Simulation summary

TiTe3 (space group P4/mmm), -1% biaxial strain in the (110) plane
functional: DFT (PBEsol)
average volume per atom: 27.0 Å³/atom

CsMnBr3 (space group P63/mmc), (0001) plane strained biaxially by +2%
functional: PBEsol+U
remark: not the ground state
average volume per atom: 33.4 Å³/atom
experimental value: unstrained CsMnBr3 (P63/mmc): volume 32.76 Å³/atom (diffraction)